{"formula": "S3TaTl", "sg": "Pnma, No. 62", "xc": "optB86b-vdW", "V/N [Å³ per atom]": 23.0, "measured": "volume 22.97 Å³/atom (diffraction)"}
{"formula": "trititanic acid", "sg": "C2/m, No. 12", "case": "lattice parameters and atomic positions from r2SCAN+rVV10", "xc": "PBEsol-1/2", "theoretical VBM–CBM gap [eV]": 4.18, "measured": "Ti3O5(OH)2 (layered trititanate, C2/m): band gap 3.65 eV (nanostructure, UV-vis diffuse reflectance)"}
{"formula": "tetragonal barium tungsten oxide", "xc": "GGA-PBE", "highest Γ-point phonon frequency including LO-TO splitting [cm^-1]": 904}
{"formula": "BeTe", "sg": "F-43m", "xc": "vdW-DF2", "theoretical minimum vertical gap between the valence and conduction bands [eV]": 3.36, "measured": "smallest direct gap 4.1 eV (zinc blende, 300 K, optical reflection)"}
{"formula": "Cr3Si-type AlMo3", "xc": "r2SCANh", "V/N [Å³ per atom]": 15.0}
{"formula": "L12 LaPd3", "xc": "GGA-PBEsol", "V/N [Å³ per atom]": 17.9, "measured": "volume 18.89 Å³/atom (diffraction)"}
{"formula": "gadolinium orthoaluminate perovskite", "xc": "rev-vdW-DF2", "bulk modulus K [GPa]": 192, "measured": "bulk modulus 191 GPa (orthorhombic perovskite, single crystal, single-crystal XRD)"}
{"formula": "vanadium trichloride", "sg": "R-3, No. 148", "xc": "PBE+D3", "V/N [Å³ per atom]": 22.0, "measured": "volume 22.62 Å³/atom (diffraction)"}
{"formula": "beta-brass (CuZn)", "xc": "rev-vdW-DF2", "V/N [Å³ per atom]": 12.8, "measured": "volume 12.77 Å³/atom (diffraction)"}
{"formula": "In3Ru", "sg": "P4_2/mnm, No. 136", "xc": "SCAN", "V/N [Å³ per atom]": 22.2}
{"formula": "calcite-type VBO3", "sg": "R-3c", "xc": "revPBE+D3", "unit-cell edge length a [Å]": 4.625, "cell parameter along the c axis [Å]": 14.486, "measured": "a = 4.573, c = 14.32 Å (diffraction)"}
{"formula": "CuAlTe2", "sg": "I-42d", "xc": "HSE06", "theoretical VBM–CBM gap [eV]": 2.22, "measured": "band gap 2.06 eV (chalcopyrite, 300 K)"}
{"formula": "GdRh2Si2", "sg": "I4/mmm, No. 139", "xc": "GGA-PBE", "heat of formation [eV atom⁻¹]": -1.11}
{"formula": "corundum (aluminium oxide)", "xc": "PBE0", "Debye temperature (Θ_D) [K]": 1036, "measured": "Debye temperature 1030 K (corundum, from elastic constants, from room-temperature mean sound velocity)"}
{"formula": "CsGdHgSe3", "sg": "Cmcm", "xc": "vdW-DF2", "remark": "in its own antiferromagnetic order", "net spin moment [μB per atom]": 0.00}
{"formula": "Ba8S15Sn4", "sg": "Pca2_1, No. 29", "xc": "r2SCAN+rVV10", "cohesive energy [eV atom⁻¹]": 4.63}